Lattice constant a: calculated and measured

Li2CN2 (I4/mmm): calculated: DFT-PBEsol 3.658 Å; DFT-r2SCAN 3.643 Å; DFT-PBE 3.7 Å | lab: 3.687 Å (X-ray diffraction); 3.69 Å (tetragonal)
Pd5GaP (P4/mmm): calculated: DFT-r2SCAN 3.899 Å | lab: 3.871 Å (tetragonal)
CsTlF3 (Fm-3m): calculated: DFT-PBE 9.735 Å; DFT-r2SCAN 9.568 Å; DFT (LDA) 9.325 Å | lab: 9.545 Å (synchrotron powder XRD)
double perovskite Ba2CoReO6: calculated: DFT-PBE 8.142 Å | lab: 8.078 Å
Hf2Rh (Fd-3m): calculated: DFT-r2SCAN 12.3 Å | lab: 12.3 Å (Ti2Ni type, X-ray diffraction); 12.325 Å (Ti2Ni type, nominal 30 at% Rh, 500 ppm oxygen, quenched from 1200 C, X-ray diffraction)
Mo3TlSe3 (P63/m): calculated: DFT-PBEsol 8.877 Å | lab: 8.94 Å (Tl2Mo6Se6 type, X-ray diffraction); 8.918 Å (Tl2Mo6Se6 type, single crystal, X-ray diffraction); 8.934 Å (hexagonal quasi-1D chain structure, X-ray diffraction); 8.94 Å (hexagonal)
ScPdSn (P-62c): calculated: DFT-r2SCAN 7.462 Å | lab: 7.475 Å (X-ray diffraction)
GdCu5 (F-43m): calculated: DFT-PBEsol 6.958 Å | lab: 7.06 Å (AuBe5 type)